When FrCuF3 (I4/mcm) is calculated with EV93, the reflectance R at λ = 589 nm is 0.926 %, the refractive index at a wavelength of 589 nm is 1.015, the absorption index k at 589 nm is 0.194, the refractive index at a wavelength of 193 nm is 1.701 and the absorption index k at 193 nm is 0.073.
We ran DFT-r2SCAN on a neutral C vacancy in B₂CNp (R3̄m) (24-atom cell) and found that its DOS near EF (about ±0.4 eV) is 0.522 states/eV per atom, its near-EF spin polarization is 56.86 %, its total magnetization of the cell is 19.18 μB and its maximum local spin moment is 3.339 μB.
When Al₂OS₅Si₂ (Cm) is calculated with DFT-PBEsol, the compression modulus is 80 GPa.
We ran DFT-r2SCAN on a neutral Si vacancy (site 4 of 5) in Ge₄Si₅Sn₃ (Pm) (24-atom cell) and found that its average outward displacement of the defect's nearest neighbors is -0.154 angstrom and its largest host-atom relaxation distance is 0.267 angstrom.
We ran OFR2 on a (010) thin film of ordered GaP₀.₅As₀.₅ (about 14 Å thick ({11-20} on the underlying hexagonal axes)) and found that its EA is 4.24 eV.
When In2GaAlSb4 (Pm) is calculated with DFT-r2SCAN, the cell length a is 7.784 angstrom, the b is 4.494 angstrom and the unit cell dimension c is 14.91 angstrom.
We ran DFT-PBEsol on Bi at the Te position (next to 2 Hf and 1 Zr) in a sheet of ordered Hf₀.₅Zr₀.₅STe (25% Bi) and found that its work function is 4.97 eV.
We ran rev-vdW-DF2 on Ca₄NPd₂ (I4/mmm) (remark: doubtful: it includes the strain energy of another functional's geometry) and found that its formation energy is -0.67 eV/atom.
When Os at the Ru position in In₂MgRu (Cmcm) (1 in 6) is calculated with r2SCAN+rVV10, the DOS near EF (about ±0.4 eV) is 0.380 states/eV per atom.
When a (100) thin film of CoSn₂ (about 13 Å thick, with Sc for the outermost Sn) is calculated with HSE12s, the work function is 2.72 eV.
When PdAuIn2 (P-3m1) is calculated with DFT-PBEsol, the stiffness matrix element C13 is 78.35 GPa, the stiffness matrix element C33 is 194.3 GPa, the stiffness matrix element C44 is 38.18 GPa and the polycrystalline Poisson's ratio ν (Hill average) is 0.426.
We ran DFT-r2SCAN on Ta₅Ti (P2₁/m) and found that its DOS near EF (about ±0.4 eV) is 1.370 states/eV per atom.
When CeKSe₄ (P4/nbm) is calculated with PBEsol+SOC, the DOS near EF (about ±0.4 eV) is 1.295 states/eV per atom.
We ran DFT (LDA) on the (311) L12 AlNi₃ surface (6.4 Å film) (remark: doubtful: it includes the strain energy of another functional's geometry) and found that its surface energy γ is 2.76 J m-2.
We ran DFT-PBEsol on a sheet of GeP (R3m) (4 layers) (remark: doubtful: the gap is so narrow that the bands may be crossed or inverted) and found that its calculated smallest direct gap is 1.191 eV. Measurements on bulk GeP (C2/m) find a band gap of 0.9 eV.
When a (001) thin film of Pt₄Ti (about 14 Å thick (on the ordered crystal's own axes), with Au for the outermost Pt) is calculated with HISS+SOC, the work function is 5.38 eV.
We ran MS0 on a neutral Pb vacancy in K2CdPbO4 (P2/m) (32-atom cell, from the pure elements) (remark: doubtful: it includes the strain energy of another functional's geometry) and found that its formation energy is 7.19 eV.
When a (110) thin film of Co₂Ir₃W (about 8 Å thick (on the ordered crystal's own axes), with Ni for the outermost Co) is calculated with DFT-PBEsol, the DOS near EF (about ±0.2 eV) is 1.358 states/eV per atom, the near-EF spin polarization is -13.40 % and the maximum local spin moment is 0.953 μB.
We ran DFT-r2SCAN on the (112̄0) C₄NbSi₂W surface (P3m1) (4.7 Å film) and found that its mean nearest-neighbour (NN) spacing is 1.890 angstrom, its film thickness (nucleus to nucleus) is 3.462 angstrom and its closest atom–atom distance is 1.769 angstrom.
We ran r2SCAN+rVV10 on FLiO₃S (C2/m) and found that its cell length a is 8.435 angstrom, its b is 7.459 angstrom and its unit cell dimension c is 4.649 angstrom. Experimentally, FLiO3S (C2/m) has a = 8.54, b = 7.62, c = 4.98 Å (crystal structure determination, on the paper's own axes).
When the (11-20) surface of V3Cr4 (R3m) (8.1 Å film) is calculated with DFT-r2SCAN, the surface energy γ is 3.21 J m-2.
We ran HSEsol+SOC on the (110) surface of LaYPdCu (F-43m) (7.5 Å film) and found that its calculated band gap Eg is 0.00 eV.
When the (010) surface of YScInN3 (Pmmn) (9.4 Å film) is calculated with DFT (LDA), the ionization energy is 4.24 eV.
We ran r2SCAN+SOC on Ir₅ScTi₄ (P4/mmm) (remark: doubtful: it includes the strain energy of another functional's geometry) and found that its formation energy is -0.96 eV/atom.